Calculated properties

formula & space group & case & experiment & functional & remark & result \\
\hline
Au$_{4}$In$_{2}$Sn & No. 166 & - & - & PBEsol & - & mean density of states in a window of roughly ±0.2 eV centred on E$_{F}$ 0.313 states/eV per atom \\
Ca4Ag3Ge & R-3m & +0.8% uniaxial strain along [11-20] & - & r²SCAN & - & average volume per atom 24.7 Å³/atom \\
Hf$_{2}$PtS$_{6}$ & No. 148 & same cell size and shape as Hf$_{2}$PtSe$_{6}$ & - & HSE06+D3(BJ) & - & calculated minimum direct band gap 2.394 eV \\
Mg2SnHgSe4 & C2/m & - & - & TPSS & doubtful: it includes the strain energy of another functional's geometry & enthalpy of formation -0.79 eV atom⁻¹ \\
In$_{5}$Al$_{2}$As$_{3}$Sb$_{4}$ & No. 160 & same cell size and shape as Ga$_{5}$Al$_{2}$As$_{3}$Sb$_{4}$ & - & r²SCAN & - & mean NN distance 2.516 Å; average distance from the In site to its 4 nearest neighbors 2.611 Å \\
MnTe & F-43m & +1.5% biaxial strain in the (111) plane & unstrained MnTe (P63/mmc): volume 25.25 Å³/atom (diffraction) & LDA & - & average volume per atom 28.4 Å³/atom \\
PbGeTeO6 & P312 & - & - & r²SCAN & - & average volume per atom 13.7 Å³/atom \\
calcium metagermanate wollastonite & - & biaxially strained by +2.4% in the (001) plane, cell otherwise fixed & - & PBEsol & - & elastic strain energy 9.259 meV/atom; ⟨σ$_{∥}$⟩ (tension positive) 4.434 GPa \\
rock salt mercury selenide & No. 225 & under 6 GPa & HgSe (F-43m) at ambient pressure: volume 27.98 Å³/atom (diffraction) & PET-OMat-S (machine-learned potential) & - & average volume per atom 22.4 Å³/atom \\
MoCo$_{2}$Ti & No. 139 & under 10 GPa & - & r²SCAN & - & mean density of states in a window of roughly ±0.2 eV centred on E$_{F}$ 1.033 states/eV per atom; Fermi velocity averaged over the Fermi surface 3.548 10⁵ m/s \\
FeCu$_{3}$C$_{6}$N$_{6}$ & No. 162 & same cell size and shape as FeAg$_{3}$C$_{6}$N$_{6}$ & - & mBEEF & - & net spin moment 0.06 μB/atom \\
FrRb2TaTe4 & P-42c & P222 order with 33% unlike pairs & - & sX-LDA & doubtful: it includes the strain energy of another functional's geometry & total energy with respect to the I$\bar{4}$2m-ordered phase 6.237 meV/atom \\
Ti$_{2}$CoCuAl$_{4}$ & No. 166 & (11$\bar{2}$0)-plane biaxial strain: +1% & - & EAM (force field) & - & elastic strain energy 0.700 meV/atom; ⟨σ$_{∥}$⟩ (tension positive) 0.709 GPa \\
Li2Lu2Pd2SiGe & R3m & - & - & r²SCAN & - & elastic tensor component C$_{13}$ 59.60 GPa; elastic tensor component C$_{33}$ 196.1 GPa; elastic tensor component C$_{44}$ 40.20 GPa; ν$_{H}$ 0.306; longitudinal sound velocity v$_{l}$ (polycrystalline) 4.370 km s⁻¹; polycrystalline shear wave velocity 2.309 km s⁻¹ \\
HfWO$_{5}$ & No. 6 & (001)-plane biaxial strain: +1% & - & r²SCAN & - & a-axis lattice constant 6.469 Å; unit-cell edge length b 3.813 Å; c-axis length 7.375 Å; mass density 8.079 g/cc; mean NN distance 1.898 Å; shortest Hf–X distance (X in the first shell) 1.952 Å \\
TiTaO$_{4}$ & No. 119 & (001)-plane biaxial strain: +1.6% & - & MACE-MPA-0 (machine-learned potential) & - & average volume per atom 12.7 Å³/atom \\
Ti$_{3}$ZrBi$_{2}$P$_{2}$ & No. 187 & under 2.5 GPa & - & HSE12s+SOC & - & calculated E$_{g}$ 0.00 eV \\
Hf$_{3}$SSe$_{2}$Te$_{3}$ & No. 156 & - & - & HSE06 & - & calculated E$_{g}$ 0.00 eV \\
Li$_{4}$CuBr$_{5}$ & No. 160 & - & - & PBEsol & - & calculated minimum direct band gap 1.599 eV \\
InB7P6As2 & P3m1 & -1.6% biaxial strain in the (0001) plane & - & GFN1-xTB (tight binding) & - & mean density of states in a window of roughly ±0.4 eV centred on E$_{F}$ 0.115 states/eV per atom; ⟨σ$_{∥}$⟩ (tension positive) -6.233 GPa \\
Mn$_{2}$Sn & No. 189 & (0001)-layered antiferromagnetic order & Mn2Sn (P63/mmc): saturation moment per atom 0.9 μB & vdW-DF-cx & - & net spin moment 0.06 μB/atom \\
CuS$_{2}$O$_{7}$ & No. 2 & under 3 GPa & - & PBEsol & - & net spin moment 0.10 μB/atom \\
Al$_{4}$InGaP$_{4}$As$_{2}$ & No. 8 & uniaxial ε_[001] = +4.5%, ε$_{⊥}$ = 0 & - & r²SCAN & - & m$_{e}$* 0.35 m_e \\
Fe$_{4}$NiAl$_{5}$ & No. 123 & - & - & MACE-MPA-0 (machine-learned potential) & - & elastic tensor component C$_{44}$ 138.0 GPa; ν$_{H}$ 0.246; longitudinal sound velocity v$_{l}$ (polycrystalline) 6.856 km s⁻¹; polycrystalline shear wave velocity 3.978 km s⁻¹; θ$_{D}$ from the mean sound velocity 578.6 K \\